At the rSCAN level, ordered CdS$_{0.2}$Se$_{0.8}$ (space group R3m, #160) (+2% biaxial strain in the (001) plane) shows an atomic volume of 28.8 Å^3/atom. At the PBEsol level, iron monosilicide (space group P6$_3$/mmc, #194) (started as wurtzite) shows an atomic volume of 15.1 Å^3/atom. According to r²SCAN, ordered Sc$_{0.25}$Al$_{0.75}$N (space group Pm-3m, #221) (at 8 GPa) has an atomic volume of 8.9 Å^3/atom. At the PBE level, Fe$_2$Ag$_4$GaSi (space group R-3m, #166) shows an atomic volume of 15.9 Å^3/atom. At the rev-vdW-DF2 level, WMoS2Te2 (space group P3m1) (-1.6% uniaxial strain along [1-100]) shows an atomic volume of 21.3 Å^3/atom. At the PBEsol level, cubic rubidium germanium iodide shows an atomic volume of 40.0 Å^3/atom. Experiment gives it a volume of 43.07 Å³/atom (diffraction). According to GFN1-xTB (tight binding), SiSn (space group Cm) has an atomic volume of 27.0 Å^3/atom. According to PET-MAD-S 1.6 (machine-learned potential), CdPb$_3$STe$_3$ (space group Pmm2, #25) has an atomic volume of 40.9 Å^3/atom. According to rSCAN, InAlNSb (space group R3m, #160) has an atomic volume of 21.6 Å^3/atom. At the PBE+D3(BJ) level, GaSbSeTe$_2$ (space group C2/m, #12) shows an atomic volume of 27.2 Å^3/atom. According to PBEsol, alpha-quartz germania (space group P3$_2$21, #154) has an atomic volume of 13.6 Å^3/atom. Experimentally, GeO2 (P3221) has a volume of 13.54 Å³/atom (298 K, diffraction). At the PBEsol level, rock-salt ZrN (space group Fm-3m) (-2.4% uniaxial strain along [110]) shows an atomic volume of 11.7 Å^3/atom. When unstrained ZrN (Fm-3m) is measured, the volume is 11.99 Å³/atom (diffraction). At the MACE-MPA-0+D3(BJ) (machine-learned potential) level, ordered Ca$_{0.5}$Ba$_{0.5}$O$_2$ (space group P2$_1$/c, #14) shows an atomic volume of 15.4 Å^3/atom. At the LDA level, MgZnO2 (space group P3m1) (P3m1 order with 38% unlike pairs) shows an atomic volume of 11.6 Å^3/atom. At the rigid-ion Morse (force field) level, LiNbO3-type zinc metagermanate (space group R3c, #161) shows an atomic volume of 9.4 Å^3/atom. At the PBEsol level, In$_5$NP$_2$As$_2$ (space group R3m, #160) shows an atomic volume of 24.4 Å^3/atom. At the PET-OMat-S (machine-learned potential) level, GeHf3O8 (space group C2) shows an atomic volume of 27.9 Å^3/atom. At the PBE level, δ-TaN (space group Fm-3m) shows an atomic volume of 10.8 Å^3/atom. As measured, TaN (P6/mmm) has a volume of 11.28 Å³/atom (diffraction). According to MEAM (force field), hcp Ir (space group P63/mmc) has an atomic volume of 14.2 Å^3/atom. In experiments on Ir (Fm-3m), the volume is 14.15 Å³/atom (diffraction). According to PBE, CdMn$_3$Te$_4$ (space group R3m, #160) (+2.4% biaxial strain in the (0001) plane) has an atomic volume of 34.2 Å^3/atom. According to PET-OMat-S (machine-learned potential), Pb$_2$FeNbO$_6$ (space group P4/mmm, #123) (-0.75% biaxial strain in the (100) plane) has an atomic volume of 13.2 Å^3/atom. At the PBE level, tetragonal cesium superoxide shows an atomic volume of 24.5 Å^3/atom. Experiment gives it a volume of 24.55 Å³/atom (diffraction). According to LDA, SnSi$_2$O$_6$ (space group C222, #21) (+1% uniaxial strain along [010]) has an atomic volume of 15.8 Å^3/atom. At the r²SCAN level, In$_6$PAs$_5$ (space group P3m1, #156) (+2.4% biaxial strain in the (0001) plane) shows an atomic volume of 29.0 Å^3/atom. According to MS2, titania (space group P6$_2$22, #180) has an atomic volume of 20.2 Å^3/atom. Experimentally, TiO2 (P42/mnm) has a volume of 10.41 Å³/atom (diffraction). According to PBEsol, MnRhSi (space group Pnma, #62) has an atomic volume of 13.2 Å^3/atom. According to MACE-MPA-0 (machine-learned potential), ScZnTlC$_2$ (space group P-4m2, #115) (at 10 GPa) has an atomic volume of 14.8 Å^3/atom. According to PET-OMAD-S (machine-learned potential), 2H-SiC (space group P63mc) (+2% biaxial strain in the (0001) plane) has an atomic volume of 10.7 Å^3/atom. In the lab, unstrained SiC (P63mc) shows a volume of 10.34 Å³/atom (diffraction). At the PBEsol level, ordered Zr$_{0.75}$Hf$_{0.25}$O$_2$ (space group Pmmm, #47) shows an atomic volume of 10.8 Å^3/atom. At the GFN1-xTB (tight binding) level, ordered GaP$_{0.5}$As$_{0.5}$ (space group P3m1, #156) (P3m1 order with 33% unlike pairs) shows an atomic volume of 23.2 Å^3/atom. At the r²SCAN+D3(BJ) level, VW$_3$S$_8$ (space group Pmm2, #25) (at 8 GPa) shows an atomic volume of 15.9 Å^3/atom. According to PBEsol, NaAuRe2O8 (space group I-4) has an atomic volume of 13.7 Å^3/atom.